{"compound": "Ge5HfN8", "space_group": "R-3m, No. 166", "method": "PBEsol", "hole mass (harmonic mean over directions) [m_e]": 0.385}
{"compound": "ordered Mg0.75Cd0.25O", "space_group": "Pm-3m, No. 221", "system": "under biaxial strain of +1% in the (001) plane", "method": "r2SCAN", "energy relative to the unstrained cell [meV/atom]": 1.658, "mean in-plane stress, positive in tension [GPa]": 2.772}
{"compound": "FeCo", "space_group": "P-6m2, No. 187", "system": "+2% [0001] uniaxial strain, lateral dimensions fixed", "method": "PBEsol", "remark": "doubtful", "density of states within about 0.2 eV of the Fermi level [states/eV per atom]": 1.796, "mean Fermi velocity [10⁵ m/s]": 2.525, "energy relative to the unstrained cell [meV/atom]": 7.101, "uniaxial stress, positive in tension [GPa]": 11.04}
{"compound": "ordered Ga0.5Al0.5N", "space_group": "P4/mmm, No. 123", "system": "under biaxial strain of -0.8% in the (001) plane", "method": "SevenNet-0 (machine-learned potential)", "volume [Å³ per atom]": 9.0}
{"compound": "La3Cs3Si2I4", "space_group": "Cc, No. 9", "system": "under biaxial strain of -0.5% in the (001) plane", "method": "PBE", "lattice constant a [Å]": 10.20, "lattice constant b [Å]": 14.45, "lattice constant c [Å]": 15.64, "density [g/cm³]": 4.162, "mean distance to the nearest neighbour [Å]": 3.246, "shortest distance from I to its first shell of neighbours [Å]": 3.265}
{"compound": "CuAgCo", "space_group": "Imm2, No. 44", "method": "r2SCAN", "remark": "doubtful: it includes the strain energy of another functional's geometry", "formation energy [eV per atom]": 0.34}
{"compound": "ordered MoS1.25Se0.75", "space_group": "P3m1, No. 156", "method": "PBE+D3(BJ)", "theoretical band gap [eV]": 0.52}
{"compound": "Al2CuPt", "space_group": "P-3m1, No. 164", "method": "r2SCAN", "remark": "doubtful: it includes the strain energy of another functional's geometry", "formation energy [eV per atom]": -0.48}
{"compound": "caesium lithium tungstate (CsLiWO4)", "space_group": "F-43m, No. 216", "method": "r2SCAN", "remark": "without LO-TO splitting", "highest zone-center phonon [cm⁻¹]": 993}
{"compound": "Sn2CuAuNi4", "space_group": "Amm2, No. 38", "system": "uniaxially strained by +0.5% along [100]", "method": "PBEsol", "volume [Å³ per atom]": 13.6}
{"compound": "Cu9EuMg2", "space_group": "P6_3/mmc, No. 194", "method": "LDA", "density [g/cm³]": 7.771, "mean distance to the nearest neighbour [Å]": 2.516, "lattice constant a [Å]": 4.928, "lattice constant c [Å]": 15.70, "mean distance from the Eu site to its 20 nearest neighbours [Å]": 3.099}
{"compound": "PbSnSSe", "space_group": "Amm2", "method": "vdW-DF-C09", "volume [Å³ per atom]": 25.9}
{"compound": "MoW2ZrN4", "space_group": "P3m1, No. 156", "system": "+3% [11-20] uniaxial strain, lateral dimensions fixed", "method": "LAK", "theoretical band gap [eV]": 0.00}
{"compound": "Cd6S5Te", "space_group": "P3m1, No. 156", "method": "PBEsol", "lattice constant a [Å]": 4.199, "lattice constant c [Å]": 20.62, "density [g/cm³]": 5.076, "mean distance to the nearest neighbour [Å]": 2.548}
{"compound": "trichromium silicide (Cr3Si)", "space_group": "Pm-3n, No. 223", "system": "under biaxial strain of -3.6% in the (111) plane", "method": "PET-OMAD-S (machine-learned potential)", "volume [Å³ per atom]": 10.6, "observed": "unstrained Cr3Si (Pm-3n): volume = 11.81 Å³/atom (diffraction)"}
{"compound": "AlInS3", "space_group": "P6_3/mmc, No. 194", "system": "uniaxially strained by +1% along [11-20]", "method": "PBEsol", "volume [Å³ per atom]": 20.5}
{"compound": "InGaO3", "space_group": "C2/m", "method": "r2SCAN", "lattice constant a [Å]": 11.26, "lattice constant b [Å]": 3.146, "lattice constant c [Å]": 6.756, "density [g/cm³]": 6.663, "mean distance to the nearest neighbour [Å]": 1.974, "β of the conventional cell [°]": 104.4}
{"compound": "GaInCu2O4", "space_group": "P-3m1, No. 164", "method": "r2SCAN", "remark": "doubtful", "hole mass (harmonic mean over directions) [m_e]": 3.077}
{"compound": "WMoSe3Te", "space_group": "P3m1", "system": "-2.4% uniaxial strain along [0001], other dimensions held", "method": "HSE06", "theoretical band gap [eV]": 0.94}
{"compound": "CdMg2O3", "space_group": "Immm, No. 71", "method": "PET-OMat-S+D3(BJ) (machine-learned potential)", "volume [Å³ per atom]": 10.8}
{"compound": "CdSSe4", "space_group": "Pmn2_1, No. 31", "system": "uniaxially strained by +1.6% along [100]", "method": "MACE-MPA-0+D3(BJ) (machine-learned potential)", "volume [Å³ per atom]": 31.4}
{"compound": "AlB3N4", "space_group": "Imm2, No. 44", "method": "rVV10", "formation energy [eV per atom]": -0.91}
{"compound": "titania(B)", "space_group": "C2/m, No. 12", "system": "under biaxial strain of +0.8% in the (001) plane", "method": "GFN1-xTB (tight binding)", "theoretical smallest direct gap [eV]": 2.119, "observed": "unstrained TiO2 (anatase, I41/amd): smallest direct gap = 3.5 eV"}
{"compound": "Fe3Co7", "space_group": "Amm2", "method": "EAM (force field)", "lowest optical phonon at the zone centre (negative if imaginary) [cm⁻¹]": 59.98}